First-principles data

According to MACE-MPA-0 (machine-learned potential), Zr2Ta2Rh in I4/mmm has an isotropic shear modulus μ (Hill approximation) of 47.82 GPa, a VRH Young's modulus of 130.6 GPa, a C11 of 230.4 GPa, a C12 of 137.2 GPa, a C13 of 125.0 GPa and a C33 of 222.2 GPa. According to SevenNet-l3i5 (machine-learned potential), Cu2PSe4 in I-42m, No. 121 has an isotropic shear modulus μ (Hill approximation) of 11.44 GPa, a VRH Young's modulus of 30.91 GPa, a C11 of 44.24 GPa, a C12 of 27.72 GPa, a C13 of 31.12 GPa and a C33 of 42.01 GPa. At the EAM (force field) level, Co5Ni4Cu2Ag in Cm, No. 8 shows an isotropic shear modulus μ (Hill approximation) of 54.09 GPa, a VRH Young's modulus of 144.1 GPa, a maximum zone-centre vibrational frequency of the computational cell of 301.4 cm-1, a Poisson's ratio (Voigt–Reuss–Hill average) of 0.332, a vL (polycrystal) of 4.899 km s⁻¹ and a transverse elastic wave velocity in the polycrystal of 2.456 km s⁻¹. At the PET-OMat-S (machine-learned potential) level, ordered Ga0.4Al0.6P0.6Sb0.4 in Imm2, No. 44 shows an isotropic shear modulus μ (Hill approximation) of 37.87 GPa, a VRH Young's modulus of 94.49 GPa, a Poisson's ratio (Voigt–Reuss–Hill average) of 0.248, a Vickers hardness HV from an empirical formula of 5.718 GPa, a vL (polycrystal) of 5.437 km s⁻¹ and a transverse elastic wave velocity in the polycrystal of 3.149 km s⁻¹. According to DFT-PBEsol, Ca2NF in Fd-3m, No. 227 has an isotropic shear modulus μ (Hill approximation) of 47.81 GPa, a VRH Young's modulus of 118.3 GPa, a C11 of 124.3 GPa, a C12 of 50.35 GPa and a C44 of 56.77 GPa. According to PET-OMAD-S (machine-learned potential), Hf2PtAu in P21/m, No. 11 has an isotropic shear modulus μ (Hill approximation) of 56.41 GPa, a VRH Young's modulus of 151.7 GPa, a Poisson's ratio (Voigt–Reuss–Hill average) of 0.345, a vL (polycrystal) of 3.796 km s⁻¹, a transverse elastic wave velocity in the polycrystal of 1.848 km s⁻¹ and a Debye temperature derived from elastic moduli of 232.4 K. According to PET-OMat-S (machine-learned potential), Ti2RuNiGe2 in Pmn21 has an isotropic shear modulus μ (Hill approximation) of 64.09 GPa, a VRH Young's modulus of 169.7 GPa, a Poisson's ratio (Voigt–Reuss–Hill average) of 0.324, a vL (polycrystal) of 5.722 km s⁻¹, a transverse elastic wave velocity in the polycrystal of 2.921 km s⁻¹ and a Debye temperature derived from elastic moduli of 397.2 K. According to PET-MAD-S 1.6 (machine-learned potential), Pt4PdZn5 in P4/mmm, No. 123 has an isotropic shear modulus μ (Hill approximation) of 61.78 GPa, a VRH Young's modulus of 165.0 GPa, a C11 of 269.9 GPa, a C12 of 100.4 GPa, a C13 of 151.0 GPa and a C33 of 176.5 GPa. At the PET-OMat-S (machine-learned potential) level, CaAg2Ga in R-3m, No. 166 shows an isotropic shear modulus μ (Hill approximation) of 18.55 GPa, a VRH Young's modulus of 47.81 GPa, a C11 of 97.52 GPa, a C12 of 43.10 GPa, a C13 of 19.98 GPa and a C33 of 34.62 GPa. At the EAM (force field) level, Ta3Au2 in I4/mmm, No. 139 (remark: doubtful: it relaxed to a cell whose proportions differ from the given one's by over 8%) shows an isotropic shear modulus μ (Hill approximation) of 43.40 GPa, a VRH Young's modulus of 119.3 GPa, a C11 of 193.6 GPa, a C12 of 138.3 GPa, a C13 of 144.7 GPa and a C33 of 185.1 GPa. According to MACE-MPA-0 (machine-learned potential), ordered In0.4Al0.6P in C2, No. 5 has an isotropic shear modulus μ (Hill approximation) of 40.36 GPa, a VRH Young's modulus of 105.2 GPa, a Poisson's ratio (Voigt–Reuss–Hill average) of 0.303, a Vickers hardness HV from an empirical formula of 6.094 GPa, a vL (polycrystal) of 6.512 km s⁻¹ and a transverse elastic wave velocity in the polycrystal of 3.459 km s⁻¹. According to PET-MAD-S 1.6+D3(BJ) (machine-learned potential), AuCuF6 in R-3, No. 148 has an isotropic shear modulus μ (Hill approximation) of 19.67 GPa, a VRH Young's modulus of 47.15 GPa, a C11 of 44.89 GPa, a C12 of -2.42 GPa, a C13 of 31.78 GPa and a C33 of 87.77 GPa. At the PET-OMat-S (machine-learned potential) level, Sr2N2Cl in C2/c, No. 15 shows an isotropic shear modulus μ (Hill approximation) of 21.16 GPa, a VRH Young's modulus of 53.94 GPa, a Poisson's ratio (Voigt–Reuss–Hill average) of 0.275, a vL (polycrystal) of 4.195 km s⁻¹, a transverse elastic wave velocity in the polycrystal of 2.339 km s⁻¹ and a Debye temperature derived from elastic moduli of 283.3 K. According to PET-OMat-S (machine-learned potential), Rb2CdSbH in P21/m, No. 11 has an isotropic shear modulus μ (Hill approximation) of 7.11 GPa, a VRH Young's modulus of 17.85 GPa, a Poisson's ratio (Voigt–Reuss–Hill average) of 0.255, a vL (polycrystal) of 2.414 km s⁻¹, a transverse elastic wave velocity in the polycrystal of 1.384 km s⁻¹ and a Debye temperature derived from elastic moduli of 138.2 K. According to MACE-MPA-0 (machine-learned potential), Ba2Ir2S3O in Pm, No. 6 has an isotropic shear modulus μ (Hill approximation) of 16.89 GPa, a VRH Young's modulus of 45.67 GPa, a maximum zone-centre vibrational frequency of the computational cell of 403.6 cm-1, a Poisson's ratio (Voigt–Reuss–Hill average) of 0.352, a vL (polycrystal) of 3.249 km s⁻¹ and a transverse elastic wave velocity in the polycrystal of 1.552 km s⁻¹. At the PET-MAD-S 1.6 (machine-learned potential) level, Cs2PbF6 in P-3m1 shows an isotropic shear modulus μ (Hill approximation) of 11.83 GPa, a VRH Young's modulus of 30.00 GPa, a C11 of 42.50 GPa, a C12 of 16.85 GPa, a C13 of 14.93 GPa and a C33 of 24.17 GPa. When Ni2SiO4 (Fd-3m) is measured, the shear modulus is 106 GPa (spinel, single crystal, 298 K), the C11 is 366 GPa (single crystal, 293 K, Brillouin spectroscopy), the C12 is 155 GPa (single crystal, 293 K, Brillouin spectroscopy) and the C44 is 106 GPa (spinel, single crystal, 298 K). When Ni2SiO4 (Pnma) is measured, the ordered moment is 2.03 μB (for Ni, 2 K, neutron powder diffraction). According to DFT-PBEsol, Ni2SiO4 in Fd-3m has an isotropic shear modulus μ (Hill approximation) of 91.05 GPa, a VRH Young's modulus of 240.4 GPa, a C11 of 360.6 GPa, a C12 of 154.2 GPa, a C44 of 83.74 GPa and a maximum spin magnetic moment on a single atom of 1.552 μ_B. According to MACE-MPA-0 (machine-learned potential), Hf3NbAl2C2 in P3m1, No. 156 has an isotropic shear modulus μ (Hill approximation) of 92.09 GPa, a VRH Young's modulus of 228.7 GPa, a C11 of 269.6 GPa, a C12 of 87.08 GPa, a C13 of 89.79 GPa and a C33 of 257.2 GPa. According to SevenNet-l3i5 (machine-learned potential), CaAlGeO4F in C2/c, No. 15 has an isotropic shear modulus μ (Hill approximation) of 59.82 GPa, a VRH Young's modulus of 151.3 GPa, a maximum zone-centre vibrational frequency of the computational cell of 815.9 cm-1, a Poisson's ratio (Voigt–Reuss–Hill average) of 0.265, a vL (polycrystal) of 6.920 km s⁻¹ and a transverse elastic wave velocity in the polycrystal of 3.916 km s⁻¹. At the PET-OMat-S (machine-learned potential) level, Sr2PdAuZn2 in Pmc21, No. 26 shows an isotropic shear modulus μ (Hill approximation) of 18.20 GPa, a VRH Young's modulus of 48.54 GPa, a maximum zone-centre vibrational frequency of the computational cell of 147.3 cm-1, an alloy formation enthalpy from the Pnma parent compounds SrPdZn and SrAuZn of 6.743 meV atom⁻¹, a Poisson's ratio (Voigt–Reuss–Hill average) of 0.334 and a vL (polycrystal) of 3.200 km s⁻¹. At the SevenNet-l3i5 (machine-learned potential) level, Rb2In2SeS3 in Pm shows an isotropic shear modulus μ (Hill approximation) of 16.97 GPa, a VRH Young's modulus of 44.21 GPa, a maximum zone-centre vibrational frequency of the computational cell of 250.4 cm-1, an alloy formation enthalpy from the R-3m parent compounds RbInS2 and RbInSe2 of 7.338 meV atom⁻¹, a Poisson's ratio (Voigt–Reuss–Hill average) of 0.303 and a vL (polycrystal) of 3.676 km s⁻¹. According to SevenNet-l3i5 (machine-learned potential), Ta2RuCo3Ni2 in Cmmm has an isotropic shear modulus μ (Hill approximation) of 59.59 GPa, a VRH Young's modulus of 165.0 GPa, a maximum zone-centre vibrational frequency of the computational cell of 259.6 cm-1, an alloy formation enthalpy from the Cmmm parent compounds Ta2RuCo5 and Ta2RuNi5 of 13.74 meV atom⁻¹, a Poisson's ratio (Voigt–Reuss–Hill average) of 0.385 and a vL (polycrystal) of 5.072 km s⁻¹. At the DFT-PBEsol level, BaSr2Fe2SnO9 in P-3m1, No. 164 shows an isotropic shear modulus μ (Hill approximation) of 86.12 GPa, a VRH Young's modulus of 216.5 GPa, a C11 of 267.6 GPa, a C12 of 94.18 GPa, a C13 of 84.22 GPa and a C33 of 276.9 GPa. At the HSE06+D3 level, Sb4TeSe3Br4 in P3m1, No. 156 shows an isotropic shear modulus μ (Hill approximation) of 8.42 GPa, a VRH Young's modulus of 21.39 GPa, a C11 of 41.98 GPa, a C12 of 14.34 GPa, a C13 of 6.72 GPa and a C33 of 16.99 GPa. At the PET-OMat-S+D3(BJ) (machine-learned potential) level, Ca2Bi2TeSe3Br2 in Cm, No. 8 shows an isotropic shear modulus μ (Hill approximation) of 12.42 GPa, a VRH Young's modulus of 32.40 GPa, a maximum zone-centre vibrational frequency of the computational cell of 226.5 cm-1, an alloy formation enthalpy from the C2/m parent compounds CaBiSe2Br and CaBiTe2Br of 2.035 meV atom⁻¹, a Poisson's ratio (Voigt–Reuss–Hill average) of 0.304 and a vL (polycrystal) of 2.829 km s⁻¹. At the MACE-MPA-0 (machine-learned potential) level, Nb2Pt in P4/nmm, No. 129 shows an isotropic shear modulus μ (Hill approximation) of 72.67 GPa, a VRH Young's modulus of 194.9 GPa, a C11 of 294.8 GPa, a C12 of 181.0 GPa, a C13 of 143.3 GPa and a C33 of 318.4 GPa. At the PET-OMat-S (machine-learned potential) level, Zn5Cd3Hg2Se2Te8 in Pm shows an isotropic shear modulus μ (Hill approximation) of 17.09 GPa, a VRH Young's modulus of 44.78 GPa, a maximum zone-centre vibrational frequency of the computational cell of 196.3 cm-1, an alloy formation enthalpy from the R3m parent compounds Cd4HgSeTe4 and Zn4HgSeTe4 of 2.943 meV atom⁻¹, a Poisson's ratio (Voigt–Reuss–Hill average) of 0.310 and a vL (polycrystal) of 3.248 km s⁻¹. According to PET-OMAD-S+D3(BJ) (machine-learned potential), ordered Hf0.8Ti0.2S0.2Se1.8 in Cm, No. 8 has an isotropic shear modulus μ (Hill approximation) of 33.18 GPa, a VRH Young's modulus of 79.82 GPa and a Poisson's ratio (Voigt–Reuss–Hill average) of 0.203. According to DFT (r2SCAN), Nb2CoNi3 in P63/mmc, No. 194 (remark: doubtful) has an isotropic shear modulus μ (Hill approximation) of 85.54 GPa, a VRH Young's modulus of 219.9 GPa, a C11 of 287.5 GPa, a C12 of 100.7 GPa, a C13 of 111.5 GPa and a C33 of 320.5 GPa. According to MACE-MPA-0 (machine-learned potential), Ta3VPt8Ni4 in I222, No. 23 has an isotropic shear modulus μ (Hill approximation) of 102.3 GPa, a VRH Young's modulus of 271.4 GPa, a maximum zone-centre vibrational frequency of the computational cell of 203.5 cm-1, an alloy formation enthalpy from the I-4m2 parent compounds TaPt2Ni and VPt2Ni of 10.33 meV atom⁻¹, a Poisson's ratio (Voigt–Reuss–Hill average) of 0.326 and a vL (polycrystal) of 4.840 km s⁻¹. At the EAM (force field) level, Ti4Cu3 in P6/mmm, No. 191 shows an isotropic shear modulus μ (Hill approximation) of 33.89 GPa, a VRH Young's modulus of 91.98 GPa, a C11 of 200.5 GPa, a C12 of 88.61 GPa, a C13 of 46.81 GPa and a C33 of 203.5 GPa. At the EAM (force field) level, Co5Cu in Pmn21, No. 31 shows an isotropic shear modulus μ (Hill approximation) of 65.37 GPa, a VRH Young's modulus of 174.7 GPa and a Poisson's ratio (Voigt–Reuss–Hill average) of 0.336.